First-principles data

Crystal & Symmetry & System & Method & Remark & Average volume per atom [Å³/atom] & measured \\
\hline
NbWAl₁₀ & P312 & (0001) in-plane biaxial strain of +0.75% & PBE & - & 16.1 & - \\
GdPd₃ & Pm3̄m & - & PBEsol & - & 16.9 & volume = 16.98 Å³/atom (diffraction) \\
Ni₃AgCuIn & P6̄m2 & - & PET-OMat-S (machine-learned potential) & - & 13.9 & - \\
stannite copper cadmium tin selenide & I4̄2m & (001) in-plane biaxial strain of +0.5% & r2SCAN & - & 24.7 & unstrained Cu2CdSnSe4 (I-42m): volume = 24.26 Å³/atom (diffraction) \\
Fe3Co2Ni7 & Pmm2 & +3.6% biaxial strain in the (001) plane & MACE-MPA-0 (machine-learned potential) & - & 11.5 & - \\
ZnSnO3 & R32 & - & rigid-ion Morse (force field) & - & 11.1 & - \\
HfZrN₂ & P4/mmm & (100) in-plane biaxial strain of +2% & PET-OMAD-S (machine-learned potential) & - & 11.9 & - \\
B2 CoFe & - & - & MACE-MPA-0 (machine-learned potential) & - & 11.7 & volume = 11.66 Å³/atom (diffraction) \\
perovskite caesium cadmium fluoride & - & (001) in-plane biaxial strain of +2% & PBEsol & - & 18.2 & - \\
GeSiN2O & Cm & +3% uniaxial strain along [010] & PBE & - & 13.4 & - \\
boron monoarsenide (BAs) & Fm3̄m & - & PBE & - & 12.3 & BAs (F-43m): volume = 13.63 Å³/atom (diffraction) \\
Ti₃ZrO₈ & Amm2 & - & PBE & - & 12.7 & - \\
GaB₅P₆ & Cm & - & PET-OMAD-S (machine-learned potential) & - & 12.8 & - \\
Y3Si2Br & P-3m1 & - & PBEsol & - & 24.7 & - \\
SiGe & P3m1 & - & rVV10 & - & 22.3 & - \\
ReMnPt₄Ga₂ & R3̄m & - & r2SCAN & doubtful & 15.2 & - \\
CoPdNi2Si8 & Cm & at 6 GPa & PET-OMat-S (machine-learned potential) & - & 13.3 & - \\
PtSn₄ & Ccce & - & r2SCAN & - & 24.0 & volume = 23.39 Å³/atom (diffraction) \\
chalcopyrite magnesium silicon nitride & - & ε_[110] = -0.75%, uniaxial & PBE & - & 10.8 & - \\
gallium(III) nitride (GaN) & - & (0001) in-plane biaxial strain of -1.5% & PBEsol & - & 11.1 & unstrained GaN (P63mc): volume = 11.52 Å³/atom (diffraction) \\
Ni₂AuIn₃ & Cmmm & - & PET-OMat-S (machine-learned potential) & - & 19.3 & - \\
Ni3Ag3Sn2 & R3m & - & PBE & - & 16.2 & - \\
Pb₅GeSi₂ & Cm & - & PBE & - & 34.6 & - \\
K₂AgGaCl₆ & Fm3̄m & (111) in-plane biaxial strain of -1% & PBEsol & - & 24.7 & - \\
InGaN₂ & P3m1 & pressurized to 6 GPa & PBEsol & - & 12.9 & - \\
La₂MnHfO₆ & P4/mmm & pressurized to 1.5 GPa & MACE-MPA-0 (machine-learned potential) & - & 13.4 & - \\
KH2PO3S & Cm & +3% biaxial strain in the (100) plane & PET-OMat-S+D3(BJ) (machine-learned potential) & - & 14.6 & unstrained KH2PO3S (Cm): volume = 14.40 Å³/atom (293 K, diffraction) \\
MgZn₂In₂O₆ & R3m & (0001) in-plane biaxial strain of +0.8% & PBE & - & 13.5 & - \\
normal spinel magnesium orthostannate & Fd3̄m & - & r2SCAN & - & 11.2 & - \\
HfTiO4 & I-4m2 & -3% biaxial strain in the (100) plane & PBE & - & 12.5 & - \\
CoNiCu & P3m1 & - & PBEsol & - & 10.7 & - \\
rock-salt BaSe & Fm-3m & - & PW91 & - & 37.0 & volume = 35.94 Å³/atom (diffraction) \\